First-principles data

Q: What does r2SCAN give for FePdCu2 [P4mm]?
A: The magnetic moment is 0.82 μB/atom.

Q: What does B1WC give for Bi2CuF8 [C2/m]?
A: The magnetic moment is 0.09 μB/atom.

Q: What does r2SCAN give for FeMn3B4 [Pm]?
A: The magnetic moment is 1.03 μB/atom.

Q: What does TPSS give for Ti2AgAl3 [R-3m]?
A: The magnetic moment is 0.22 μB/atom.

Q: What does HSE06 give for Mn2ZrO6 [P-31m] (remark: not the ground state)?
A: The magnetic moment is 0.67 μB/atom.

Task: estimate the PBEsol result for AlGa2Mn3 [Cmmm].
Answer: magnetic moment 1.18 μB/atom

Q: What does HISS give for BiOsBa2O6 [R-3] (6 GPa) (remark: not the ground state)?
A: The magnetic moment is 0.30 μB/atom.

Q: What does PBEsol give for CeTeCl [P4/nmm]?
A: The magnetic moment is 0.33 μB/atom.

Q: What does PBEsol give for Rh2FeTa3 [P4/mmm] (in the Hf3FeRh2 lattice)?
A: The magnetic moment is 0.20 μB/atom.

As measured, As2CuO4 (tetragonal trippkeite (schafarzikite type), P42/mbc) has a saturation moment per atom of 0.15 μB (1.85 K, SQUID magnetization).
Task: estimate the r²SCAN+D3(BJ)-ATM result for As2CuO4 [P4/ncc] (remark: not the ground state).
Answer: magnetic moment 0.14 μB/atom

Q: What does r2SCAN give for HgMn2Mg3Se6 [P3m1] (in the Mg3Mn2HgS6 lattice)?
A: The magnetic moment is 0.83 μB/atom.

Q: What does AM05 give for In2RhCoO8 [P-1]?
A: The magnetic moment is 0.16 μB/atom.

When unstrained Pt3V (I4/mmm) is measured, the saturation moment per atom is 0.025 μB (4.2 K, high-field magnetization to 150 kOe).
Task: estimate the optB88-vdW result for D022 Pt3V (uniaxial strain ∥ [110]: +1.5%).
Answer: magnetic moment 0.15 μB/atom

Q: What does LDA give for IrCoCeGe2 [I-4m2]?
A: The magnetic moment is 0.07 μB/atom.

Q: What does r2SCAN give for Pt2Sc2GdMg [C2/m]?
A: The magnetic moment is 1.26 μB/atom.

Task: estimate the HLE17 result for CoInF6 [R-3].
Answer: magnetic moment 0.50 μB/atom

Task: estimate the LDA+U result for CdCo2O3 [P3m1] (remark: not the ground state).
Answer: magnetic moment 1.00 μB/atom

Q: What does vdW-DF give for MnCu2GeSe3Te [Cm]?
A: The magnetic moment is 0.61 μB/atom.

Q: What does HSE06 give for CaCo2O6 [P-31m] (+0.75% uniaxial strain along [11-20])?
A: The magnetic moment is 0.44 μB/atom.

Task: estimate the LDA result for Y2CrN [R-3m] (+1.5% biaxial strain in the (0001) plane).
Answer: magnetic moment 0.96 μB/atom

Q: What does r2SCAN give for Fe3As2 [P-3m1] (in the Ru3As2 lattice)?
A: The magnetic moment is 1.57 μB/atom.

Task: estimate the WC result for Mn2La2O3S2 [I4/mmm].
Answer: magnetic moment 0.00 μB/atom

Q: What does PBEsol give for In2CrSbO8 [Cmmm] (in the MoIn2SbO8 lattice)?
A: The magnetic moment is 0.08 μB/atom.

Q: What does HSE06 give for Sc4Fe3Ru [Im-3m] (remark: doubtful: the cell isn't fully relaxed)?
A: The magnetic moment is 1.01 μB/atom.

Experimentally, SnCo2Sc (Fm-3m) has a saturation moment per atom of 0.255 μB (at 4.2 or 5 K).
Q: What does r2SCAN give for Heusler SnCo2Sc?
A: The magnetic moment is 0.29 μB/atom.

Task: estimate the r2SCAN result for FePbF6 [R-3] (on the lattice of FeSnF6).
Answer: magnetic moment 0.51 μB/atom

Q: What does PBEsol give for Ce2O2Te [P-3m1]?
A: The magnetic moment is 0.40 μB/atom.

Q: What does r²SCAN+SOC give for MgVO3 [Cmcm]?
A: The magnetic moment is 0.20 μB/atom.

Q: What does AM05 give for Pt4VMnMo2 [Cmmm]?
A: The magnetic moment is 0.30 μB/atom.

Q: What does vdW-DF-cx give for BaCrNiAs2 [I-4m2] (at 8 GPa)?
A: The magnetic moment is 0.38 μB/atom.

Task: estimate the rMS-RPBEl result for NbW4TiC6 [P-6m2].
Answer: magnetic moment 0.04 μB/atom

Task: estimate the optB88-vdW result for CuAu-I-type MnPt (+2.25% (110) biaxial strain, out-of-plane dimension fixed).
Answer: magnetic moment 0.00 μB/atom